Simulation summary

GFN1-xTB (tight binding) run on SnPt3S6Se2 (No. 156) finished: theoretical energy band gap = 0.00 eV
PET-OMat-S (machine-learned potential) run on TiMoN2 (No. 174), ε_biax = +4.5% in the (0001) plane, all other strains zero finished: energy relative to the unstrained structure = 76.07 meV/atom, average in-plane normal stress (+ tensile, − compressive) = 23.20 GPa
GFN1-xTB (tight binding) run on 4H-GeC (No. 186), ε_biax = +2% in the (0001) plane, all other strains zero finished: harmonic mean of the directional hole effective masses = 0.480 m_e, energy relative to the unstrained structure = 12.06 meV/atom, average in-plane normal stress (+ tensile, − compressive) = 7.424 GPa
PBE0@PBE run on orthorhombic SnSe (No. 62), -2.4% equibiaxial strain in (100) finished: theoretical direct band gap = 1.479 eV; vs experiment: unstrained SnSe (orthorhombic (GeS-type, Pnma)): smallest direct gap = 1.07 eV (single crystal, 20 K, photoreflectance)
DFT (LDA) run on Fe4RhCo3 (No. 123), -1.2% equibiaxial strain in (001) finished: net spin moment = 2.12 μB per atom
DFT (LDA) run on rock-salt HfN (Fm-3m) finished: average volume per atom = 11.1 Å3/atom; vs experiment: volume = 11.53 Å³/atom (diffraction)
DFT-PBE run on MnI2, isolated sheet finished: average nearest-neighbor distance = 2.917 Å, thickness t measured between outermost atomic centres = 3.305 Å, a-axis length = 4.163 Å, Mn-site bond length averaged over the 6 nearest neighbours = 2.917 Å
r2SCAN+rVV10 run on anti-CdI2-type Ti2O (No. 164), +1.5% equibiaxial strain in (0001) finished: DOS within ~0.2 eV of EF = 0.337 states/eV per atom
PBE+D3(BJ) run on NbSbBr (No. 156), ε_biax = +1% in the (0001) plane, all other strains zero finished: theoretical energy band gap = 0.00 eV
PBE+D3(BJ) run on LiAgF2 (No. 166) (remark: doubtful: it includes the strain energy of another functional's geometry) finished: energy relative to the I-42d phase = -50.74 meV/atom
DFT-PBEsol run on cubic CsSnBr3 (Pm-3m) finished: average volume per atom = 38.7 Å3/atom
DFT-r2SCAN run on 3C-SiC (F-43m), +3% uniaxial strain along [110], other dimensions held finished: energy relative to the unstrained structure = 13.89 meV/atom, applied uniaxial stress (σ > 0 for tension) = 14.64 GPa
DFT-PBEsol run on PbGe4S5 (No. 139) finished: ρ_calc = 5.263 g/cm3, average nearest-neighbor distance = 2.558 Å, a-axis length = 3.885 Å, cell parameter along the c axis = 27.51 Å, Ge-site bond length averaged over the 6 nearest neighbours = 2.732 Å
PBE+U run on BaLaVO4 (No. 107) finished: heat of formation = -3.18 eV/atom
GFN1-xTB (tight binding) run on WSSe (No. 187), -0.8% equibiaxial strain in (0001) finished: energy relative to the unstrained structure = 1.616 meV/atom, average in-plane normal stress (+ tensile, − compressive) = -1.828 GPa
DFT-PBE run on TaPtGe (No. 129) finished: heat of formation = -0.31 eV/atom